Within GGA-PBE, Sb (Fm-3m) is found to have a ρ of 7.391 g/cm³, a mean NN distance of 3.382 Å, a cell parameter a of 4.783 Å and a ⟨d⟩ from the Sb site to its 12 NNs of 3.382 Å. In the lab, it shows a = 4.61 Å (diffraction). In the lab, Sb (α, R-3m) shows a density of 6.68 g/cm³. Within r²SCAN, Al3AsBiSb (P3m1) is found to have a ρ of 4.806 g/cm³, a mean NN distance of 2.586 Å, a cell parameter a of 4.292 Å, a c-axis length of 10.54 Å and a ⟨d⟩ from the Bi site to its 4 NNs of 2.693 Å. AlGeInO7Si (P1) was studied in GGA-PBE, where its ρ equals 4.655 g/cm³, its mean NN distance equals 1.746 Å, its cell parameter a equals 4.744 Å, its unit-cell edge length b equals 5.273 Å, its c-axis length equals 5.330 Å and its ⟨d⟩ from the Al site to its 6 NNs equals 1.946 Å. CoNi2PtSi2 (P3m1) was studied in DFT-LDA, where its ρ equals 10.55 g/cm³, its mean NN distance equals 2.341 Å, its cell parameter a equals 3.886 Å, its c-axis length equals 5.146 Å and its ⟨d⟩ from the Co site to its 10 NNs equals 2.461 Å. Within PBE+D3(BJ), NbS3TeW (P3m1) is found to have a ρ of 7.114 g/cm³, a mean NN distance of 2.491 Å, a cell parameter a of 3.315 Å, a c-axis length of 12.28 Å and a ⟨d⟩ from the W site to its 3 NNs of 2.409 Å. Within GGA-PBEsol, CdNaO2 (P4/mmm) is found to have a ρ of 5.739 g/cm³, a mean NN distance of 2.243 Å, a cell parameter a of 3.286 Å, a c-axis length of 4.485 Å and a ⟨d⟩ from the Cd site to its 6 NNs of 2.297 Å. Within GGA-PBE, CHgPd3 (Pm-3m) is found to have a ρ of 11.95 g/cm³, a mean NN distance of 2.272 Å, a cell parameter a of 4.197 Å and a ⟨d⟩ from the Pd site to its 2 NNs of 2.098 Å. Within GGA-PBEsol, ordered BaSn0.5Ge0.5F6 (C2/m) is found to have a ρ of 4.988 g/cm³, a mean NN distance of 2.006 Å, a cell parameter a of 6.456 Å, a unit-cell edge length b of 7.435 Å, a c-axis length of 9.856 Å and a conventional-cell β of 102.4 °. I3K6N (Fm-3m) was studied in GGA-PBEsol, where its ρ equals 2.461 g/cm³, its mean NN distance equals 3.016 Å, its cell parameter a equals 11.93 Å and its mean radius of the first coordination shell around the potassium site equals 2.620 Å. Within GGA-PBE, hexagonal FeTe is found to have a ρ of 8.196 g/cm³, a mean NN distance of 2.613 Å, a cell parameter a of 4.116 Å, a c-axis length of 5.065 Å and a ⟨d⟩ from the Fe site to its 8 NNs of 2.653 Å. In experiments on it, a = 3.8, c = 5.65 Å (NiAs type, composition may deviate from nominal). In experiments on FeTe (P4/nmm), the density is 6.8 g/cm³. HfMoS4 (P-6m2) was studied in PBE+D3(BJ), where its ρ equals 5.790 g/cm³, its mean NN distance equals 2.478 Å, its cell parameter a equals 3.329 Å, its c-axis length equals 12.03 Å and its ⟨d⟩ from the Hf site to its 6 NNs equals 2.513 Å. Within GGA-PBEsol, AlAsN2 (P3m1) is found to have a ρ of 3.943 g/cm³, a mean NN distance of 1.916 Å, a cell parameter a of 3.091 Å, a c-axis length of 6.611 Å and a ⟨d⟩ from the As site to its 4 NNs of 2.292 Å.